DFT results

GGA-PBEsol run on LiIrAl2 (Fm-3m) finished: volume = 13.5 Å³/atom; vs expt.: volume 13.54 Å³/atom (diffraction)